DFT results

NbW₂ (No. 139), +0.8% equibiaxial strain in (001) by PET-MAD-S 1.6 (machine-learned potential) (remark: without LO-TO splitting) -> highest zone-center phonon 229 cm-1
AlB₂ (No. 191) by revPBE (remark: without LO-TO splitting) -> highest zone-center phonon 971 cm-1 [expt.: highest zone-centre phonon = 980 cm⁻¹ (hexagonal AlB2-type, Raman scattering)]
double perovskite Cs₂NaScCl₆ (No. 225) by PBEsol (remark: without LO-TO splitting) -> highest zone-center phonon 298 cm-1 [expt.: highest zone-centre phonon = 294 cm⁻¹ (Raman spectroscopy)]
ScGaN2 (P3m1) by PBEsol (remark: without LO-TO splitting) -> highest zone-center phonon 617 cm-1
PbGeC₂ (No. 115), ε = +2% along [110], all other strain components zero by PBE+D3 (remark: without LO-TO splitting) -> highest zone-center phonon 601 cm-1
W₂SSeTe₂ (No. 156) by LDA (remark: without LO-TO splitting) -> highest zone-center phonon 396 cm-1
rutile FeF2 (P42/mnm), +1% uniaxial strain along [001], other dimensions held by SevenNet-0 (machine-learned potential) (remark: without LO-TO splitting) -> highest zone-center phonon 366 cm-1 [expt.: unstrained FeF2 (P42/mnm): highest zone-centre phonon = 494 cm⁻¹ (Raman)]
open-framework Si (Si24) (No. 63) by PBE (remark: without LO-TO splitting) -> highest zone-center phonon 518 cm-1 [expt.: Si (Fd-3m): highest zone-centre phonon = 520.9 cm⁻¹ (Raman)]